Simulation summary

LuO6Sr2W [C2/m] | PBEsol | calculated energy band gap 0.00 eV
AlF6K2 [P-3m1] | r²SCAN | calculated energy band gap 0.00 eV
PSI [C2/m] | GLLB-SC | calculated energy band gap 1.66 eV
GaAl2N3 [P-3m1], +2% uniaxial strain along [11-20] | PBEsol | calculated energy band gap 2.47 eV [experimental value: GaAl2N3 (alloy, P63mc): band gap 4.87 eV (film, optical transmittance and reflectance)]
Hg7Se4Te3 [R3m], in the unit cell of Pb7Se4Te3 | HISS | calculated energy band gap 0.00 eV
EuHO [R-3m], -1.5% biaxial strain parallel to (0001) | r²SCAN (remark: doubtful: so small a gap may close between the k-points) | calculated energy band gap 0.03 eV
Au3NbTa [Cmcm] | r²SCAN+D3(BJ) | calculated energy band gap 0.00 eV
CTi6Zn2 [P-62m] | PBEsol | calculated energy band gap 0.00 eV
S2Se2TeZn5 [Imm2] | PBEsol | calculated energy band gap 1.06 eV
Cl4OOsTl [C2/m], +2% biaxial strain parallel to (100) | HISS | calculated energy band gap 0.00 eV
Si3Sn [P3m1], -2% strain applied along the [0001] axis | HSE06 | calculated energy band gap 0.51 eV
orthorhombic magnesium silicon nitride, +2.25% biaxial strain parallel to (100) | MS-PBEl | calculated energy band gap 4.19 eV [experimental value: unstrained MgSiN2 (wurtzite-type superstructure, orthorhombic, Pna21): band gap 5.6 eV (powder, X-ray absorption and emission spectroscopy)]
AsCuNa2 [Cmcm], +2% strain applied along the [001] axis | r²SCANh | calculated energy band gap 1.32 eV
AlC2RuZr4 [P-6m2] | HSE06 | calculated energy band gap 0.00 eV
AuBaP [P63/mmc] | HSE06 | calculated energy band gap 0.00 eV
AgGaGeSe4 [I-4], -1.2% strain applied along the [100] axis | evGW0@r²SCAN | calculated energy band gap 2.37 eV [experimental value: unstrained AgGaGeSe4 (tetragonal): band gap 2.27 eV]
PbS4Zn3 [P-43m] | HISS+SOC | calculated energy band gap 1.81 eV
AlPO4 (aluminium phosphate) [I-4] | PBEsol | calculated energy band gap 5.74 eV [experimental value: AlPO4 (phase not stated): optical gap 8.1 eV]
In2STe2 [Imm2] | HSE06 | calculated energy band gap 1.91 eV
PdAgO2 [Pmna] | PBEsol | calculated energy band gap 0.00 eV
NiPt5Fe2 [I4/mmm] | PBEsol+DMFT | calculated energy band gap 0.00 eV
MgNa2Sb2Zn [P-4m2] | HSE06 | calculated energy band gap 1.04 eV
Ge8SSe6Te [Cmmm] | vdW-DF-cx | calculated energy band gap 0.00 eV
zinc-blende ZnSe | MS0 | calculated energy band gap 1.82 eV [experimental value: band gap 2.7 eV (zincblende, 298 K)]
CsNbCl6 (cesium hexachloroniobate(V)) [R-3] | DD-PBE0+SOC | calculated energy band gap 4.89 eV
BiAlO3 [Cm] | r²SCAN-L | calculated energy band gap 2.35 eV
cubic zirconium monoxide | MS2 | calculated energy band gap 0.00 eV
NiAs-type BaO [P63/mmc], +1% biaxial strain in the (10-10) plane | B3PW91 | calculated energy band gap 4.19 eV [experimental value: unstrained BaO (phase not stated): band gap 3.98 eV (2 K, direct, at X)]
Al2Se4Te [I4/m] | DD-PBE0 | calculated energy band gap 2.13 eV
GeSi [C2/m] | HSE06 | calculated energy band gap 1.07 eV [experimental value: Si0.5Ge0.5 (alloy, amorphous): optical gap 1.45 eV (film, hydrogenated a-Si,Ge:H, about 50 at.% Ge, glow discharge, Tauc plot)]
C2N4NbTa4Zr [Cm] | HSE06 | calculated energy band gap 0.00 eV
Cd4Mg2Se5Te [P3m1], at p = 0.5 GPa | r²SCAN0 | calculated energy band gap 1.99 eV